DFT results

Li₂TaNbO₆ (No. 146)
functional: PET-OMAD-S (machine-learned potential)
cell volume per atom: 10.5 Å^3/atom

PbMg₅Se₆ (No. 12)
functional: GGA-PBEsol
cell volume per atom: 21.7 Å^3/atom

CdBeSeTe (No. 25)
functional: GGA-PBEsol
cell volume per atom: 24.7 Å^3/atom

In₂BNSb₂ (No. 8)
functional: r²SCAN
cell volume per atom: 22.0 Å^3/atom

PtMg₂ (No. 225)
functional: PET-OMat-S (machine-learned potential)
cell volume per atom: 20.7 Å^3/atom

Ni₅Al (No. 65)
functional: HSE12s
remark: doubtful: the cell isn't fully relaxed
cell volume per atom: 12.6 Å^3/atom

YNi₄Ga (No. 65)
functional: r²SCAN
cell volume per atom: 13.8 Å^3/atom

zinc-blende ZnSe (No. 216), at 2 gigapascals
functional: r2SCAN+D3(BJ)
cell volume per atom: 21.8 Å^3/atom
lab value: ZnSe (F-43m) at ambient pressure: volume 22.55 Å³/atom (diffraction)

Al₂Se₅ (No. 12)
functional: r2SCAN+D3(BJ)
cell volume per atom: 24.9 Å^3/atom

BaSrAgBi (No. 216), at 6 gigapascals
functional: LC-ωPBE+SOC
cell volume per atom: 30.1 Å^3/atom

HfNbTi₂N₄ (No. 65)
functional: PET-OMAD-S (machine-learned potential)
cell volume per atom: 10.2 Å^3/atom

NiAuPb₂ (No. 164), (10-10) plane strained biaxially by -2.4%
functional: LDA
cell volume per atom: 20.3 Å^3/atom

Al₂AsSb (No. 115)
functional: GGA-PBEsol
cell volume per atom: 26.0 Å^3/atom

Ti₂IrAl₅ (No. 21)
functional: GGA-PBEsol
cell volume per atom: 15.0 Å^3/atom

InAlSb₂ (No. 115)
functional: revTPSS
cell volume per atom: 32.1 Å^3/atom

pyrochlore Sc₂Si₂O₇, at 2 gigapascals
functional: HSE
cell volume per atom: 9.0 Å^3/atom
lab value: Sc2Si2O7 (C2/m) at ambient pressure: volume 11.47 Å³/atom (diffraction)

VPdS2 (P-6m2)
functional: LDA+SOC
cell volume per atom: 14.8 Å^3/atom

PbSe (No. 166)
functional: rVV10
cell volume per atom: 32.5 Å^3/atom
lab value: PbSe (Fm-3m): volume 28.45 Å³/atom (120 K, diffraction)

rutile OsO₂
functional: SevenNet-0 (machine-learned potential)
cell volume per atom: 11.0 Å^3/atom
lab value: volume 10.75 Å³/atom (diffraction)

Sc₃As₂S (No. 164), (0001) plane strained biaxially by +2.4%
functional: PET-OMAD-S (machine-learned potential)
cell volume per atom: 19.4 Å^3/atom

rutile IrO₂, uniaxially strained by +1.5% along [001]
functional: MS-B86bl
cell volume per atom: 10.8 Å^3/atom
lab value: unstrained IrO2 (P42/mnm): volume 10.68 Å³/atom (diffraction)

BeZn₄S₄Se (No. 160)
functional: PET-OMAD-S+D3(BJ) (machine-learned potential)
cell volume per atom: 18.3 Å^3/atom

WZnAl2 (I-4m2)
functional: HISS
cell volume per atom: 14.4 Å^3/atom

InGa₂AlSb₄ (No. 38), (100) plane strained biaxially by -3%
functional: GGA-PBEsol
cell volume per atom: 29.0 Å^3/atom

CaB₂S₄ (No. 66)
functional: r2SCAN+D3(BJ)-ATM
cell volume per atom: 17.7 Å^3/atom

MgSn₂Bi₂ (No. 36)
functional: MACE-MPA-0 (machine-learned potential)
cell volume per atom: 29.1 Å^3/atom

CoCuW2P4 (P-3m1)
functional: r2SCAN+rVV10
cell volume per atom: 13.6 Å^3/atom

TaTe₄ (No. 124)
functional: r2SCAN+D3(BJ)-ATM
cell volume per atom: 29.6 Å^3/atom
lab value: TaTe4 (P4cc): volume 28.89 Å³/atom (diffraction)

BeZn3Te4 (P-43m), +1.5% biaxial strain in the (001) plane
functional: TM
cell volume per atom: 26.6 Å^3/atom

PbHg₅S₂Te₄ (No. 156)
functional: r2SCAN+rVV10
cell volume per atom: 33.0 Å^3/atom

CsIrTe₂ (No. 164)
functional: GGA-PBEsol
cell volume per atom: 30.2 Å^3/atom

TiFeO₃ (No. 161)
functional: r²SCAN
cell volume per atom: 10.3 Å^3/atom
lab value: TiFeO3 (R-3): volume 10.53 Å³/atom (diffraction)